First-principles data

Task: estimate the DFT-LDA result for Zr3Cu in P4/mmm (remark: doubtful).
Answer: mean carrier speed at the Fermi energy 2.647 10⁵ m/s

Q: What does r2SCAN+SOC give for Ag₃ZrSc₂ in P4/mmm, tetragonal (on the lattice of Sc2ZrPd3)?
A: The density of states N(E) averaged over approximately E_F ± 0.2 eV is 0.879 states/eV per atom.

Q: What does DFT (PBEsol) give for B-type Sc₂O₃ (+0.75% uniaxial strain along [001])?
A: The energy relative to the unstrained structure is 0.589 meV per atom and the uniaxial stress σ (positive in tension) is 2.286 GPa.

Task: estimate the DFT (PBEsol) result for InScN₂ in Pmmn, orthorhombic (at 4 GPa).
Answer: computed lowest direct bandgap 1.940 eV

Q: What does DFT (PBEsol) give for ZnCdMgO₃ in P3̄m1, trigonal (-2% uniaxial strain along [0001]) (remark: without LO-TO splitting)?
A: The ω_max(Γ) is 589 cm^-1.

Task: estimate the DFT (r2SCAN) result for Al₂CoTi in P4/mmm, tetragonal.
Answer: ρ 4.905 g/cm³, average distance from each atom to its closest neighbor 2.539 Å, lattice parameter a 2.811 Å, length of lattice vector c 6.889 Å and average Co-site bond length (8 nearest neighbors) 2.449 Å

Task: estimate the optB88-vdW result for Ba4P2O in Cmce (-0.5% biaxial strain in the (001) plane).
Answer: energy relative to the unstrained structure 0.278 meV per atom and average in-plane stress (tensile positive) -0.288 GPa

Q: What does hybrid DFT (HSE06) give for CoIrMoW in Pmmm, orthorhombic (on the lattice of WMoIrPt)?
A: The density of states N(E) averaged over approximately E_F ± 0.2 eV is 0.514 states/eV per atom, the spin polarization near the Fermi level is -22.30 % and the maximum atom-resolved spin moment is 1.795 Bohr magnetons.

Task: estimate the DFT-LDA result for chalcopyrite-type SnZnSb₂ (+1.2% biaxial strain in the (001) plane).
Answer: atomic volume 30.4 Å3/atom

Q: What does DFT-LDA give for purple plague (AuAl2) in Fm-3m?
A: The atomic volume is 17.7 Å3/atom.
Experimentally, it has a volume of 18.00 Å³/atom (diffraction).

Q: What does DFT (PBEsol) give for CuIr₂Ta in I4/mmm, tetragonal (-0.8% biaxial strain in the (001) plane)?
A: The computed band gap E_g is 0.00 eV.

Q: What does PET-OMAD-S+D3(BJ) (machine-learned potential) give for Ga5Al2NAs6 in R3m (remark: without LO-TO splitting)?
A: The ω_max(Γ) is 587 cm^-1.